Computed values

Formula, Space group, System, Functional, Remark, Result, observed
tetragonal YMnAu4, "P4/mmm, #123", "(110)-oriented surface, 10.0 Å film", DFT (r2SCAN), -, DOS near EF (about ±0.2 eV) 0.471 states/eV per atom; near-EF spin polarization -20.95 %; highest spin magnetic moment among all atomic sites 4.464 Bohr magnetons, -
Ta2Ru5As, Pbam, -, DFT (PBEsol), without LO-TO splitting, highest optical phonon frequency at Γ 281 cm⁻¹, -
HfZrNi4, F-43m, "neutral Ni-on-Zr antisite, 24-atom cell", MS-B86bl, -, DOS near EF (about ±0.4 eV) 0.779 states/eV per atom, -
trigonal TiNb3C2P2, "P3m1, #156", "(11-20)-oriented surface, 6.5 Å film", r2SCAN+SOC, doubtful: it includes the strain energy of another functional's geometry, γ_surf 2.6 J/m2, -
orthorhombic SrMgSn, "Pnma, #62", "(001)-oriented surface, 8.7 Å film", hybrid DFT (HSE06), -, calculated minimum direct energy gap 0.504 eV, -
NaHClBr, Cm, -, DFT (r2SCAN), -, formation enthalpy -1.2 eV atom⁻¹, -
Fe6AlGa, Amm2, -, DFT (r2SCAN), doubtful: it includes the strain energy of another functional's geometry, ΔE_mix vs. P63/mmc Fe3Ga and P63/mmc Fe3Al 2.803 meV/atom, -
monoclinic TaMoSe4, "Pm, #6", "two-dimensional (2D) nanosheet, 1 layer", rVV10, -, calculated energy band gap 0.0 eV, -
orthorhombic TlHgCl3, "Pnma, #62", "Cd_{Tl}, 1 in 8", hybrid DFT (HSE06), -, calculated maximum gap around the Fermi energy 2.709 eV; calculated energy separation between the highest filled and lowest empty states 0.000 eV, "undoped TlHgCl3 (Pnma): band gap 2.74 eV (single crystal, 292 K, optical absorption edge)"
orthorhombic ZrCuGaSe3, "Cmcm, #63", "(010)-oriented surface, 13.4 Å film", hybrid DFT (HSE06), -, calculated minimum direct energy gap 1.103 eV, -
Ag6Cu, R-3, -, DFT (r2SCAN), -, DOS near EF (about ±0.4 eV) 0.261 states/eV per atom, -
In4PAs3, R-3m, -, MS0, -, calculated energy band gap 0.0 eV, -